At the hybrid DFT (HSE06) level, KMn15S15Cl [R3m] shows a volume of 18.3 A^3/atom. At the DFT-PBEsol level, A15 Mo3Al [Pm-3n] shows a volume of 14.9 A^3/atom. At the hybrid DFT (HSE06) level, scheelite-type zirconium(IV) silicate shows a volume of 9.8 A^3/atom. Experimentally, it has a volume of 9.81 Å³/atom (diffraction). According to DFT (r2SCAN), cobalt(II) pyrovanadate (Co2V2O7) [P-1] has a volume of 12.1 A^3/atom. Experiment gives Co2V2O7 (P21/c) a volume of 11.71 Å³/atom (diffraction). At the DFT-PBEsol level, LiCu3SiTe4 [P-43m] shows a volume of 23.4 A^3/atom. At the DFT (r2SCAN) level, the magnesium titanium nitride Mg4Ti3N6 [R-3m] shows a volume of 10.6 A^3/atom. According to DFT-PBEsol, the thallium strontium titanium oxide Tl2SrTi2O6 [I4/mmm] has a volume of 15.3 A^3/atom. At the hybrid DFT (HSE06) level, Ca6La6Ga18GeO6S35 [P1] shows a volume of 22.1 A^3/atom. At the r2SCAN+rVV10 level, CsRbSiTe3 [P-1] shows a volume of 41.7 A^3/atom. According to r2SCAN+rVV10, the molybdenum technetium sulfide Mo8TcS15 [P3m1] has a volume of 17.7 A^3/atom. According to DFT (r2SCAN), Re2Mn4Fe8Si4Bi5 [Cmmm] has a volume of 16.4 A^3/atom. At the DFT (r2SCAN) level, Hf3Si4AsTe [Cmcm] shows a volume of 18.1 A^3/atom. At the DFT (r2SCAN) level, the manganese iron hydride MnFeH4 [P1] shows a volume of 6.9 A^3/atom. According to DFT (r2SCAN), the calcium holmium magnesium selenide CaHo2MgSe4 [I4/mmm] has a volume of 23.2 A^3/atom. According to DFT (r2SCAN), beryllium molybdate (BeMoO4) [I-4] has a volume of 19.1 A^3/atom. At the DFT (r2SCAN) level, the rubidium tungsten oxide RbWO3 [Pm-3m] shows a volume of 12.5 A^3/atom. According to r2SCAN+rVV10, BiGaS3 [Pcca] has a volume of 24.3 A^3/atom. At the DFT (r2SCAN) level, the actinium beryllium oxide Ac4Be3O9 [Amm2] shows a volume of 15.8 A^3/atom. At the r2SCAN+U level, FeAs2O4 [P42/mbc] shows a volume of 14.6 A^3/atom. According to r2SCAN+rVV10, the rubidium potassium tin oxide RbKSn2O3 [R-3m] has a volume of 21.7 A^3/atom. According to DFT (r2SCAN), SbB5As4O20 [I-4] has a volume of 11.8 A^3/atom. At the DFT (r2SCAN) level, WNiP8 [P-31c] shows a volume of 14.7 A^3/atom. At the r2SCAN+rVV10 level, the vanadium telluride V19Te16 [Pm] shows a volume of 22.1 A^3/atom. At the r2SCAN+rVV10 level, Zr2CuSi2PSe [P4/nmm] shows a volume of 16.6 A^3/atom.